Calculated properties

zinc blende gallium monoarsenide; PBEsol; volume: 22.6 Å³/atom; vs measured: volume = 22.59 Å³/atom (diffraction)
NaS [C2/m]; r2SCAN; volume: 20.8 Å³/atom; vs measured: NaS (R-3m): volume = 26.23 Å³/atom (diffraction)
rhombohedral InAl3As2Sb2 [R3m, no. 160], -3% biaxial strain in the (0001) plane; r2SCAN; volume: 26.3 Å³/atom
tetragonal TiWRu4Al2 [P4/mmm, no. 123]; PET-OMAD-S (machine-learned potential); volume: 13.8 Å³/atom
orthorhombic TmZn2 [Imma, no. 74]; HSEsol (remark: doubtful); volume: 19.0 Å³/atom; vs measured: volume = 19.50 Å³/atom (diffraction)
tetragonal MoCu6Zn [P4/mmm, no. 123]; HSE06; volume: 12.7 Å³/atom
zinc blende indium monophosphide, +2% biaxial strain in the (110) plane; LDA; volume: 25.6 Å³/atom; vs measured: unstrained InP (F-43m): volume = 25.03 Å³/atom (diffraction)
monoclinic Sr2Pd2SbAs [C2/m, no. 12]; r2SCAN+rVV10; volume: 25.2 Å³/atom
orthorhombic Ga2AlN3 [Imm2, no. 44]; r2SCAN; volume: 11.1 Å³/atom
rhombohedral LaNiZnAl [R3m, no. 160]; HSE06; volume: 20.1 Å³/atom
Y3ZnHgIn [I4/mmm]; HSE06; volume: 25.2 Å³/atom
zinc blende silver monobromide; r2SCAN; volume: 30.4 Å³/atom; vs measured: AgBr (Fm-3m): volume = 24.07 Å³/atom (diffraction)
tetragonal MgLa2Y [P4mm, no. 99]; PBEsol+U; volume: 30.7 Å³/atom
hexagonal WTaCu2 [P-6m2, no. 187]; r2SCAN+SOC; volume: 14.6 Å³/atom
monoclinic NbV2In3 [C2/m, no. 12]; LDA; volume: 17.1 Å³/atom
monoclinic HfTaNbC2 [C2, no. 5]; HISS; volume: 13.6 Å³/atom